First-principles data

With LDA, we obtain for TiTa2NbC4 (Cmmm) a lattice parameter along the a axis of 6.208 angstrom, a b-axis length of 8.783 angstrom and a cell parameter along the c axis of 3.104 angstrom. Calculations on Nb2C (Pnma) with r²SCAN yield a lattice parameter along the a axis of 10.97 angstrom, a b-axis length of 3.091 angstrom, a cell parameter along the c axis of 4.975 angstrom, a ρ_calc of 7.787 g cm⁻³, an average nearest-neighbor distance of 2.179 angstrom and a shortest interatomic distance of 2.179 angstrom. Experimentally, Nb2C (Mo2C type, hexagonal, P63/mmc) has a density of 7.85 g/cm³ (calculated from the lattice). With GGA-PBEsol, we obtain for defect chalcopyrite cadmium gallium telluride a lattice parameter along the a axis of 6.104 angstrom and a cell parameter along the c axis of 11.79 angstrom. When CdGa2Te4 (I-4) is measured, a = 6.093, c = 11.81 Å (defect chalcopyrite, 298 K). With r²SCAN, we obtain for trigonal ordered Mg₀.₅Cd₀.₅Te (#156) a lattice parameter along the a axis of 4.604 angstrom, a cell parameter along the c axis of 7.519 angstrom, a ρ_calc of 4.715 g cm⁻³, an average nearest-neighbor distance of 2.810 angstrom and a shortest interatomic distance of 2.800 angstrom. With LDA, we obtain for the Sb_Nb defect in a sheet of Nb₂CS₂ (substitution level 1/14) a lattice parameter along the a axis of 3.248 angstrom, a thickness d from the bottommost to the topmost atom of 5.688 angstrom, a ⟨dNN⟩ (dopant site, 6-fold coordination) of 2.454 angstrom and a per-atom area change ΔA/A0 of 1.636 %. With GGA-PBE, we obtain for Be substituting for Al (site 1 of 3) in Ga3Al3AsP5 (P1) (1 in 9) a lattice parameter along the a axis of 5.501 angstrom, a b-axis length of 6.746 angstrom, a cell parameter along the c axis of 7.803 angstrom, a ⟨dNN⟩ (dopant site, 4-fold coordination) of 2.216 angstrom and an atomic volume change ΔΩ/Ω0 of -1.664 %. Calculations on orthorhombic Sc₂ZrAs₂Se₂ (#47) with LDA yield a lattice parameter along the a axis of 5.291 angstrom, a b-axis length of 5.311 angstrom and a cell parameter along the c axis of 5.319 angstrom. With GGA-PBEsol, we obtain for rhombohedral SrSn₂As₂ (#166) (biaxially strained by +1.6% in the (0001) plane) a lattice parameter along the a axis of 4.287 angstrom and a cell parameter along the c axis of 26.01 angstrom. When unstrained SrSn2As2 (R-3m) is measured, a = 4.201, c = 26.715 Å (295 K, powder X-ray diffraction). Calculations on the Ga_Si defect in γ-nickel(II) orthosilicate (12.5% Ga doping) with GGA-PBEsol yield a lattice parameter along the a axis of 8.042 angstrom, a ⟨dNN⟩ (dopant site, 4-fold coordination) of 1.871 angstrom and an atomic volume change ΔΩ/Ω0 of 0.767 %. Calculations on Fe substituting for Mn in wolframite-type MnMoO4 (P2/c) (1 in 4) with GGA-PBEsol (remark: not the ground state) yield a lattice parameter along the a axis of 4.650 angstrom, a b-axis length of 5.648 angstrom, a cell parameter along the c axis of 4.926 angstrom, a ⟨dNN⟩ (dopant site, 6-fold coordination) of 2.043 angstrom and an atomic volume change ΔΩ/Ω0 of -0.838 %. With GGA-PBE, we obtain for the Si_Ga defect in orthorhombic ordered LiGa₀.₅Al₀.₅O₂ (#20) (substitution level 1/4) a lattice parameter along the a axis of 7.480 angstrom, a b-axis length of 7.512 angstrom, a cell parameter along the c axis of 6.381 angstrom, a ⟨dNN⟩ (dopant site, 4-fold coordination) of 1.665 angstrom and an atomic volume change ΔΩ/Ω0 of 0.347 %. With r²SCAN, we obtain for CuAl3 (Pm-3m) a lattice parameter along the a axis of 3.887 angstrom, a ρ_calc of 4.085 g cm⁻³, an average nearest-neighbor distance of 2.749 angstrom and a shortest interatomic distance of 2.749 angstrom. Calculations on Cl substituting for O (site 2 of 7) in LaTa3O9 (C2/m) (1 in 18) with GGA-PBEsol yield a lattice parameter along the a axis of 16.63 angstrom, a b-axis length of 5.537 angstrom, a cell parameter along the c axis of 9.868 angstrom, a ⟨dNN⟩ (dopant site, 2-fold coordination) of 2.426 angstrom and an atomic volume change ΔΩ/Ω0 of 3.252 %. With GGA-PBEsol, we obtain for trigonal Al₃PAs₂ (#156) a lattice parameter along the a axis of 3.970 angstrom, a cell parameter along the c axis of 9.725 angstrom, a ρ_calc of 3.275 g cm⁻³, an average nearest-neighbor distance of 2.414 angstrom and a shortest interatomic distance of 2.374 angstrom. Calculations on HfTi3N4 (Pmmm) with GGA-PBEsol yield a lattice parameter along the a axis of 3.036 angstrom, a b-axis length of 4.297 angstrom and a cell parameter along the c axis of 6.067 angstrom. With PBE+D3(BJ), we obtain for hexagonal TiSSe (#186) a lattice parameter along the a axis of 3.378 angstrom, a cell parameter along the c axis of 11.99 angstrom, a ρ_calc of 4.455 g cm⁻³, an average nearest-neighbor distance of 2.467 angstrom and an average interlayer spacing of 5.993 angstrom. With GGA-PBE, we obtain for orthorhombic ordered GaP₀.₈As₀.₂ (#44) a lattice parameter along the a axis of 3.928 angstrom, a b-axis length of 19.63 angstrom and a cell parameter along the c axis of 5.547 angstrom. Calculations on IrSbS (Pmn21) with LDA yield a lattice parameter along the a axis of 3.837 angstrom, a b-axis length of 4.891 angstrom and a cell parameter along the c axis of 6.008 angstrom. Calculations on a 2D form of W₆PS₅Se₆ (pair arrangement: intermediate) with GGA-PBE yield a lattice parameter along the a axis of 11.35 angstrom, a thickness d from the bottommost to the topmost atom of 3.238 angstrom and a d_min(P–P) of 5.672 angstrom. Calculations on the C_N defect (next to 1 Ge and 2 Si) in tetragonal ordered Ge₀.₅Si₂.₅N₄ (#82) (substitution level 1/16) with GGA-PBE yield a lattice parameter along the a axis of 6.562 angstrom, a cell parameter along the c axis of 6.609 angstrom, a ⟨dNN⟩ (dopant site, 3-fold coordination) of 1.845 angstrom and an atomic volume change ΔΩ/Ω0 of 1.160 %. With GGA-PBE, we obtain for WOs2Al (Fm-3m) a lattice parameter along the a axis of 6.162 angstrom. With PBE+D3(BJ), we obtain for RhAsI (P3m1) a lattice parameter along the a axis of 3.777 angstrom, a ρ_calc of 7.614 g cm⁻³, an average nearest-neighbor distance of 2.556 angstrom and an average interlayer spacing of 5.380 angstrom. With GGA-PBEsol, we obtain for C substituting for N in Ge3N4 (I-43d) (12.5% C) a lattice parameter along the a axis of 6.861 angstrom, a ⟨dNN⟩ (dopant site, 3-fold coordination) of 1.898 angstrom and an atomic volume change ΔΩ/Ω0 of 2.102 %. Calculations on the Ga_Si defect (next to 1 Co, 3 Ni, 3 Si and 3 W) in rhombohedral WCo₂Ni₂Si₇ (#160) (4.76% Ga doping) with GGA-PBEsol yield a lattice parameter along the a axis of 3.787 angstrom, a cell parameter along the c axis of 38.13 angstrom, a ⟨dNN⟩ (dopant site, 10-fold coordination) of 2.616 angstrom and an atomic volume change ΔΩ/Ω0 of 0.382 %. Calculations on baddeleyite titania with GGA-PBE yield a lattice parameter along the a axis of 4.855 angstrom, a b-axis length of 4.905 angstrom, a cell parameter along the c axis of 5.105 angstrom, a ρ_calc of 4.434 g cm⁻³, an average nearest-neighbor distance of 1.907 angstrom and a β (conventional cell) of 100.3 degrees. When it is measured, the density is 4.72 g/cm³ (akaogiite). Calculations on trigonal niobium disilicide (#153) with GGA-PBE yield a lattice parameter along the a axis of 4.811 angstrom and a cell parameter along the c axis of 6.609 angstrom. Calculations on the S_As defect (next to 2 Al and 2 Ga) in tetragonal GaAl₂As₃ (#119) (6.67% S doping) with GGA-PBE yield a lattice parameter along the a axis of 4.059 angstrom, a cell parameter along the c axis of 17.20 angstrom, a ⟨dNN⟩ (dopant site, 4-fold coordination) of 2.496 angstrom and an atomic volume change ΔΩ/Ω0 of 0.017 %. Calculations on body-centered cubic molybdenum with GGA-PBE yield a lattice parameter along the a axis of 3.161 angstrom. In the lab, Mo (Im-3m) shows a = 3.147 Å (body-centred cubic). Calculations on Ge5Sn7 (Cm) with GGA-PBEsol yield a lattice parameter along the a axis of 22.66 angstrom, a b-axis length of 4.355 angstrom, a cell parameter along the c axis of 7.197 angstrom and a β (conventional cell) of 90.05 degrees. With GGA-PBEsol, we obtain for Ge substituting for Si in MnP-type NiSi (Pnma) (1 in 16) a lattice parameter along the a axis of 5.108 angstrom, a b-axis length of 3.371 angstrom, a cell parameter along the c axis of 5.521 angstrom, a ⟨dNN⟩ (dopant site, 8-fold coordination) of 2.458 angstrom and an atomic volume change ΔΩ/Ω0 of 0.716 %. With GGA-PBE, we obtain for the Al_Zn defect (site 4 of 6) in trigonal Zn₆S₅Se (#156) (substitution level 1/18) a lattice parameter along the a axis of 3.901 angstrom, a cell parameter along the c axis of 19.11 angstrom, a ⟨dNN⟩ (dopant site, 4-fold coordination) of 2.317 angstrom and an atomic volume change ΔΩ/Ω0 of 1.515 %. With GGA-PBE, we obtain for As substituting for Te in CdHg3Te4 (P-43m) (25% As) a lattice parameter along the a axis of 6.511 angstrom, a ⟨dNN⟩ (dopant site, 4-fold coordination) of 2.636 angstrom and an atomic volume change ΔΩ/Ω0 of -6.058 %.